Formula; Symmetry; Case; Functional; Remark; Result; measured
ZrNiSi2; P4/mmm; -; DFT-PBE; -; "lattice constant a 3.946 Å; lattice constant c 3.753 Å; density 5.856 g/cm³; mean distance to the nearest neighbour 2.723 Å"; -
trigonal Au3Bi2PS6; P-3m1; -; DFT-PBE; -; formation energy 0.08 eV per atom; -
tetragonal CuCdPb2O4; P4mm; -; r2SCAN+rVV10; -; density of states within about 0.2 eV of the Fermi level 0.230 states/eV per atom; -
hexagonal AgC12; P6/mmm; -; rev-vdW-DF2; -; density of states within about 0.4 eV of the Fermi level 0.078 states/eV per atom; -
3C-SiC; F-43m; -; DFT (LDA); doubtful: it includes the strain energy of another functional's geometry; energy relative to the P63mc structure -0.82 meV/atom; -
trigonal Sc2GeSb2Se7; P-3m1; (0001) plane strained biaxially by -1.5%; DFT (LDA); -; calculated smallest direct gap 0.455 eV; -
alpha-quartz silica; -; pressurized to 1.5 GPa; non-SCC DFTB (tight binding); -; volume 11.7 Å³ per atom; SiO2 (P3121) at ambient pressure: volume = 12.62 Å³/atom (diffraction)
trigonal SnMoS4; P3m1; -; DFT (LDA); -; density of states within about 0.2 eV of the Fermi level 0.225 states/eV per atom; -
GaS (gallium(II) sulfide); -; freestanding sheet, +1.6% uniaxial strain along the shortest lattice vector, other dimensions fixed; DFT-PBEsol; -; calculated smallest direct gap 2.445 eV; -
trigonal Cd2SeTe; P3m1; (0001) plane strained biaxially by -1.5%; PET-OMat-S (machine-learned potential); -; volume 32.5 Å³ per atom; -
tetragonal In2AsSb; P-4m2; -; DFT-r2SCAN; without LO-TO splitting; highest zone-center phonon 197 cm⁻¹; -
orthorhombic AlBNSb; Pmm2; -; PET-OMat-S (machine-learned potential); without LO-TO splitting; highest zone-center phonon 888 cm⁻¹; -
trigonal Mg3SSeTe; P3m1; +1% axial strain along [11-20] at fixed cross-section; DFT-PBE; -; "mean distance to the nearest neighbour 2.572 Å; shortest distance from Te to its first shell of neighbours 2.736 Å; longest distance from Te to its first shell of neighbours 2.812 Å"; -
monoclinic Ba3SrCrO6; C2/c; -; PBE+U; -; formation energy -2.81 eV per atom; -
orthorhombic InCuO; Cmme; -; revTPSS; doubtful: it includes the strain energy of another functional's geometry; formation energy -0.34 eV per atom; -
cubic Sr2ZnWO6 (strontium zinc tungstate); Fm-3m; pressurized to 8 GPa; DFT-PBE; -; volume 12.3 Å³ per atom; Sr2ZnWO6 (Fm-3m) at ambient pressure: volume = 12.59 Å³/atom (diffraction)
trigonal Zr3Si5C8; P3m1; under uniaxial strain of +1% in the [0001] direction; DFT-PBE; -; mean transverse strain -0.208 %; -
orthorhombic PbSe (lead selenide); Cmcm; -; DFT-HSE06; -; calculated band gap 1.24 eV; PbSe (phase not stated): band gap = 0.26 eV (direct, at L point)
tetragonal NaSb; P4/mmm; (001) plane strained biaxially by +2%; DFT-PBEsol; -; "density of states within about 0.2 eV of the Fermi level 0.340 states/eV per atom; mean Fermi velocity 11.38 10⁵ m/s; energy relative to the unstrained cell 5.200 meV/atom; mean in-plane stress, positive in tension 1.895 GPa"; -
Zr2SnSiO8; I-4m2; -; DFT-PBE; -; electron effective mass 0.72 electron masses; -
cubic Ni (nickel); Fm-3m; -; PET-OMat-S (machine-learned potential); -; "longitudinal speed of sound in a polycrystal 6.044 km/s; transverse speed of sound in a polycrystal 3.207 km/s; elastic Debye temperature 483.2 K"; longitudinal speed of sound = 6040 m/s, or 6.04 km/s (298 K), transverse speed of sound = 3 km/s (polycrystal, 295 K), Debye temperature = 375 K (fcc, mean value)
β-silver bismuth selenide; -; +3% axial strain along [0001] at fixed cross-section; SCAN; -; calculated band gap 0.43 eV; unstrained AgBiSe2 (P-3m1): band gap = 0.6 eV (at an unstated temperature)
cubic Pt (platinum); Fm-3m; -; DFT-PBE; -; "transverse speed of sound in a polycrystal 1.616 km/s; elastic Debye temperature 218.2 K"; transverse speed of sound = 1730 m/s, or 1.73 km/s (293 K), Debye temperature = 240 K (fcc)
trigonal In2AlN3; P3m1; -; MACE-MPA-0+D3(BJ) (machine-learned potential); -; lowest optical phonon at the zone centre (negative if imaginary) 45.92 cm⁻¹; -